Simulation summary

Formula; Space group; Case; experimental value; Theory; Remark; Result
cubic Laves phase Co2Sc; -; -; -; RPBE; -; "Sc spin moment 0.29 μ_B; Co spin moment 1.24 μ_B"
RhLa; Cmcm, no. 63; -; formation enthalpy = -113 kJ/mol (298 K, high temperature calorimetry); DFT-r2SCAN; -; E_f -0.77 eV/atom
Cr2SiO4; Fddd, no. 70; -; -; DFT (LDA); it relaxed far from the starting structure; Cr spin moment 1.24 μ_B
Sr2CuO2Br2; I4/mmm; on the r2SCAN+D3 structure; -; DFT-HSE06; on the structure from r²SCAN+D3, of the electrons alone, at long wavelengths; "RI 1.99; linear birefringence 0.123"
Heusler Co2MnSi; Fm-3m; -; volume = 11.09 Å³/atom (diffraction); DFT-PBE; -; average volume per atom 11.1 Å³/atom
zinc-blende AlSb; -; -; formation enthalpy = -50.4 kJ/mol, or -0.261 eV/atom (zincblende, 298.15 K); HSEsol; -; E_f -0.26 eV/atom
Ba4Au3Ge20; Pm-3n; -; a = 10.797 Å (clathrate type I, 298 K); revPBE+D3; -; cell parameter a 10.799 angstrom
molybdite (MoO3); -; -; highest zone-centre phonon = 995 cm⁻¹ (α, orthorhombic, powder, Raman-active modes only, Raman scattering); SCAN; without LO-TO splitting; maximum zone-center phonon frequency (no LO-TO splitting) 1059 cm^-1
HoVO4; I41/amd; -; volume = 13.30 Å³/atom (diffraction); r2SCAN+D4; -; average volume per atom 13.0 Å³/atom
CuCrO2; R-3m; -; highest zone-centre phonon = 702.7 cm⁻¹ (3-layer polytype, powder, Raman); optB86b-vdW; without LO-TO splitting; maximum zone-center phonon frequency (no LO-TO splitting) 670 cm^-1
Ni2TmB2C; I4/mmm, no. 139; -; -; HSE06+D3; -; E_f -0.56 eV/atom
K2Si4O9; P6_3/m, no. 176; -; -; DFT-HSE06; -; calculated smallest direct gap 6.95 eV
half-Heusler PtYSb; -; -; volume = 23.05 Å³/atom (diffraction); r2SCAN+rVV10; -; average volume per atom 23.5 Å³/atom
A15 SnNb3; -; -; -; SCAN; -; net magnetic moment μ 0.09 μB/atom
CaSiN2; Pbca, no. 61; on the r2SCAN structure; optical gap = 4.5 eV (at an unstated temperature, by diffuse reflectance); an optimally tuned hybrid; -; calculated electronic band gap 5.34 eV
Ba2In2Se5; Pbca; -; -; HSEsol; -; E_f -1.46 eV/atom
KTaO3; Pm-3m; -; shear modulus = 124 GPa, Young's modulus = 316 GPa, Poisson's ratio = 0.27, C11 = 393.6 GPa, C12 = 103 GPa (cubic, single crystal, 298 K); LAK; -; "shear modulus (isotropic average) 135 GPa; tensile modulus (isotropic) 333 GPa; Poisson's ratio of a randomly oriented polycrystal 0.235; stiffness matrix element C11 456 GPa; stiffness matrix element C12 86.5 GPa; stiffness matrix element C13 86.5 GPa"
full-Heusler SnHfRu2; -; -; -; rVV10; -; E_f -0.56 eV/atom
orthorhombic ZrSrO3; Pnma, no. 62; -; volume = 13.79 Å³/atom (diffraction); MS2; -; average volume per atom 13.8 Å³/atom
SnTl2S3; C2/m, no. 12; -; volume = 27.15 Å³/atom (diffraction); DFT-PBE; -; average volume per atom 29.6 Å³/atom
RhCeAs; Pnma, no. 62; -; -; RPBE; -; "stiffness matrix element C33 185 GPa; stiffness matrix element C44 25.5 GPa; stiffness matrix element C66 32.8 GPa"
VTl3S4; I-43m, no. 217; -; volume = 26.41 Å³/atom (diffraction); vdW-DF2; -; average volume per atom 30.7 Å³/atom
skutterudite IrSb3; -; -; volume = 24.73 Å³/atom (diffraction); DFT-r2SCAN; -; average volume per atom 25.4 Å³/atom
stibnite Sb2S3; Pnma; -; bulk modulus = 26.9 GPa; DFT (LDA); -; compression modulus 38 GPa